First-principles data

[PET-OMAD-S (machine-learned potential)] NbRu₂Mo₅ (I4/mmm): arithmetic mean of the Voigt and Reuss shear moduli = 75.47 GPa, isotropic Young's modulus in the Voigt–Reuss–Hill (VRH) scheme = 206.3 GPa, elastic stiffness constant C11 = 346.0 GPa, elastic stiffness constant C12 = 217.0 GPa, elastic stiffness constant C13 = 213.9 GPa, elastic stiffness constant C33 = 345.8 GPa
[r2SCAN+SOC] TaNi (P4/nmm), +0.75% biaxial strain in the (001) plane: DOS near EF (about ±0.2 eV) = 0.520 states/eV per atom, average Fermi velocity = 4.511 10⁵ m/s, E_strain = 1.596 meV per atom, mean in-plane stress σ∥ (positive = tensile) = 2.350 GPa
[r2SCAN+SOC] WSi (P4/nmm), +1% uniaxial strain parallel to [100]: DOS near EF (about ±0.2 eV) = 0.221 states/eV per atom, average Fermi velocity = 4.576 10⁵ m/s, E_strain = 1.257 meV per atom, uniaxial stress (+ tensile, − compressive) = 2.900 GPa
[HSE06] Cu4Zn2Ge2Se5S3 (P1): mass density = 5.072 g/cm^3, average distance from each atom to its closest neighbor = 2.312 Å, unit-cell edge length a = 6.386 Å, b = 6.777 Å, lattice parameter c = 7.725 Å, mean nearest-neighbour (NN) distance of germanium for a coordination number of 4 = 2.329 Å
[r2SCAN] beta-CoGa: V/N = 11.5 Å^3/atom; vs lab value: volume = 11.98 Å³/atom (diffraction)
[HSE06] InGaS2 (P21/m), +0.8% biaxial strain in the (010) plane: computed lowest direct band-gap energy E_dir = 2.025 eV, E_strain = 0.356 meV per atom, mean in-plane stress σ∥ (positive = tensile) = 0.235 GPa
[mTASK] AgCu₂AsS₄ (Pmn2₁): computed bandgap = 1.05 eV
[MACE-MPA-0 (machine-learned potential)] ordered CuAlSe₀.₅S₁.₅ (C2): enthalpy of formation = -0.77 eV/atom